Computed values

Calculations on Ba3PdO4 (space group I4/mmm) with GAM (remark: doubtful) yield a direction-averaged hole mass mh (harmonic mean) of 2.679 m₀.
With LDA, we obtain for Br2IInSn (space group C2/m, monoclinic) a direction-averaged hole mass mh (harmonic mean) of 0.407 m₀.
Calculations on S2Sc2Te (space group Immm, orthorhombic) with TASK yield a direction-averaged hole mass mh (harmonic mean) of 0.319 m₀.
Calculations on AlCuSe2 (space group P42/m, tetragonal) with r2SCAN+D3(BJ) (remark: without LO-TO splitting) yield a highest Γ-point phonon frequency of 440 cm⁻¹.
With HISS+SOC, we obtain for Ag2Cl4Zn (space group I-42m, tetragonal) a lowest Γ-point phonon frequency excluding acoustic modes (imaginary reported as negative) of 33.44 cm⁻¹.
Calculations on Pd9InSb2 (space group P-3m1) with MACE-MPA-0 (machine-learned potential) yield a GH of 44.45 GPa, a Hill-averaged Young's modulus of 120.6 GPa, a second-order elastic constant C11 of 205.8 GPa, a second-order elastic constant C12 of 110.8 GPa, a second-order elastic constant C13 of 103.7 GPa and a second-order elastic constant C33 of 210.4 GPa.
With v2-sregTM, we obtain for ordered Si0.5Ge0.125Sn0.375 (space group Cm, monoclinic) (-1% uniaxial strain along [100]) a D(E) averaged from about 0.2 eV below to about 0.2 eV above EF of 0.023 states/eV per atom.
Calculations on Br2ClInMg (space group P4/mmm, tetragonal) with LDA yield a second-order elastic constant C13 of 21.93 GPa, a second-order elastic constant C33 of 81.00 GPa, a second-order elastic constant C44 of 17.65 GPa, a ν (Hill average) of 0.279, a longitudinal wave speed cL in a polycrystal of 3.853 km s⁻¹ and a transverse wave speed cT in a polycrystalline solid of 2.134 km s⁻¹.
With mBEEF, we obtain for Bi2O2Se (space group I4/mmm) (at 2.5 GPa) a V/N of 18.1 Å³/atom. Experiment gives Bi2O2Se (I4/mmm) at ambient pressure a volume of 18.49 Å³/atom (diffraction).
With HSE06, we obtain for NiCuIn (space group F-43m) a V/N of 16.6 Å³/atom.
With PBEsol, we obtain for Ag3RuSi4Yb2 (space group C222, orthorhombic) a D(E) averaged from about 0.4 eV below to about 0.4 eV above EF of 2.402 states/eV per atom, a GH of 51.83 GPa, a Hill-averaged Young's modulus of 134.5 GPa, a maximum phonon frequency at Γ (simulation cell) of 466.3 cm⁻¹, a mixing energy relative to YbRu2Si2 and YbAg2Si2 in the I4/mmm structure of 37.76 meV/atom and a ν (Hill average) of 0.298.
With PBEsol, we obtain for Cd2Ni3W (space group P4/mmm, tetragonal) a second-order elastic constant C33 of 211.8 GPa, a second-order elastic constant C44 of 94.16 GPa, a ν (Hill average) of 0.321, a longitudinal wave speed cL in a polycrystal of 4.740 km s⁻¹, a transverse wave speed cT in a polycrystalline solid of 2.432 km s⁻¹ and a Debye characteristic temperature from elastic data of 337.6 K.
With DD-RSH-CAM, we obtain for CsLiCu2Br4 (space group I222) (+0.5% uniaxial strain along [100]) (remark: doubtful: the differences between the cells may be largely numerical noise or rounding) a theoretical E_gap of 5.87 eV.
Calculations on O6S2Sr (space group R3, rhombohedral) with vdW-DF3-opt1 yield a V/N of 18.2 Å³/atom.
With OFR2, we obtain for Au2Zr (space group I4/mmm, tetragonal) (on the lattice of NbAu2) a theoretical E_gap of 0.00 eV.
Calculations on CsLiS (space group P4/nmm, tetragonal) with r2SCAN yield a V/N of 26.2 Å³/atom.
Calculations on Hf2Zr3Rh (space group R-3m) with SevenNet-l3i5 (machine-learned potential) yield a GH of 19.83 GPa, a Hill-averaged Young's modulus of 56.24 GPa, a second-order elastic constant C11 of 136.1 GPa, a second-order elastic constant C12 of 94.35 GPa, a second-order elastic constant C13 of 102.9 GPa and a second-order elastic constant C33 of 172.3 GPa.
Calculations on MgAgInGa (space group Cm) with OFR2 yield a theoretical E_gap of 0.00 eV.
With PET-OMat-S (machine-learned potential), we obtain for Ca3Ga2Mg6Sr (space group R3m, rhombohedral) a GH of 14.10 GPa, a Hill-averaged Young's modulus of 36.31 GPa, a maximum phonon frequency at Γ (simulation cell) of 309.0 cm⁻¹, a mixing energy relative to Ca2Mg3Ga and Sr2Mg3Ga in the R-3m structure of 1.791 meV/atom, a ν (Hill average) of 0.288 and a longitudinal wave speed cL in a polycrystal of 4.310 km s⁻¹.
With PBEsol, we obtain for Pt5InP (space group P4/mmm) (on the lattice of Pt5AlP) a D(E) averaged from about 0.2 eV below to about 0.2 eV above EF of 0.161 states/eV per atom.
Calculations on NScSnZr (space group P-6m2, hexagonal) with SevenNet-0 (machine-learned potential) yield a GH of 40.69 GPa, a Hill-averaged Young's modulus of 110.9 GPa, a second-order elastic constant C11 of 195.7 GPa, a second-order elastic constant C12 of 109.6 GPa, a second-order elastic constant C13 of 111.8 GPa and a second-order elastic constant C33 of 161.6 GPa.
With RS-DDH, we obtain for HgPb3Se2Te2 (space group R3m, rhombohedral) a theoretical smallest direct gap of 1.195 eV.
With PET-MAD-S 1.6 (machine-learned potential), we obtain for ordered HgS0.75Se0.25 (space group P3m1, trigonal) a GH of 12.71 GPa, a Hill-averaged Young's modulus of 35.23 GPa, a second-order elastic constant C11 of 69.29 GPa, a second-order elastic constant C12 of 45.64 GPa, a second-order elastic constant C13 of 38.39 GPa and a second-order elastic constant C33 of 81.11 GPa.
Calculations on CoRuTa6 (space group Pm-3, cubic) with PET-OMat-S (machine-learned potential) yield a longitudinal wave speed cL in a polycrystal of 4.478 km s⁻¹, a transverse wave speed cT in a polycrystalline solid of 2.208 km s⁻¹ and a Debye characteristic temperature from elastic data of 287.9 K.
Calculations on Cu3Au-type Ni3Pt with r2SCAN yield a magnetic moment of 0.71 μB/atom. When it is measured, the saturation moment per atom is 0.38 μB (Cu3Au type (L1_2), ordered, annealed, ordered; extrapolated to 0 K).
With RPA@r2SCAN, we obtain for ZnB2SiO6 (space group R-3) an enthalpy of formation of -2.53 eV atom⁻¹.
Calculations on AlGaIn2P3Sb (space group Cm, monoclinic) (+1% biaxial strain in the (001) plane) with PBEsol (remark: without LO-TO splitting) yield a highest Γ-point phonon frequency of 377 cm⁻¹.
Calculations on SrHfIrAl (space group F-43m) with BEEF-vdW yield an effective mass of electrons of 0.80 m₀.
With rVV10, we obtain for MgAl2SnO6 (space group P-3m1) an enthalpy of formation of -2.58 eV atom⁻¹.
With HSE06, we obtain for LaRh2AsP (space group I4mm) a theoretical E_gap of 0.00 eV.
Calculations on TaW7 (space group P4/mmm, tetragonal) with MACE-MPA-0 (machine-learned potential) yield an enthalpy of formation of -0.05 eV atom⁻¹.
Calculations on tetragonal Si2Y (-3% uniaxial strain along [100]) with PET-OMat-S (machine-learned potential) yield a lowest Γ-point phonon frequency excluding acoustic modes (imaginary reported as negative) of 86.57 cm⁻¹.